DFT results

r2SCAN+D3(BJ) run on 1T-HfSe₂, -3.6% (0001) biaxial strain finished: energy relative to the unstrained structure = 32.61 meV atom⁻¹, avg. in-plane stress (+ = tension) = -6.121 GPa
PBEsol run on rhombohedral Cu₅Sn [R32], with the lattice vectors of Cu₅Ge finished: electrical resistivity at 300 K = 5.2 μΩ·cm; vs measured: unstrained Cu5Sn (phase not stated): resistivity 27.5 μΩ cm (298 K)
PBEsol+SOC run on CrNiO3 [R-3] finished: D(E) averaged from about 0.2 eV below to about 0.2 eV above EF = 0.601 states/eV per atom, largest atomic spin magnetic moment = 1.767 μB, maximum magnitude of the site-projected orbital moment = 0.125 μB
TM run on rhombohedral HfO₆Sc₂Zn [R-3] finished: hole effective mass (harmonic mean over directions) = 1.232 m₀
r2SCAN+D3(BJ) run on orthorhombic Cu₂S₄SiZn finished: static dielectric constant = 8.7
HSE06 run on tetragonal LaO₈V₂Y [I-4m2], at p = 3 GPa finished: atomic volume = 13.9 A^3/atom
RPA@r2SCAN run on trigonal AlGeSbSe [P3m1] finished: formation energy from the elements = -0.42 eV per atom
r2SCAN+SOC run on Ga2AlPTe3 [Cm] finished: formation energy from the elements = -0.45 eV per atom
r²SCAN run on orthorhombic Ga₃P₂Sb [Imm2] finished: theoretical band gap = 1.02 eV; vs measured: Ga3P2Sb (alloy, F-43m): band gap 1.65 eV (film)
LDA run on CdGeN2 [R-3m] finished: D(E) averaged from about 0.2 eV below to about 0.2 eV above EF = 0.177 states/eV per atom, average Fermi velocity = 2.727 10⁵ m/s, second-order elastic constant C11 = 105.9 GPa, second-order elastic constant C12 = 59.04 GPa, second-order elastic constant C13 = 81.20 GPa, second-order elastic constant C33 = 272.0 GPa
PBEsol run on α-Al₄C₄Si, +1.5% (0001) biaxial strain finished: minimum optical phonon frequency ω_min at the Γ point (imaginary modes negative) = 80.72 cm⁻¹
PBEsol run on tetragonal CdMg₂Te₄Zn [P-42m] finished: formation energy from the elements = -0.59 eV per atom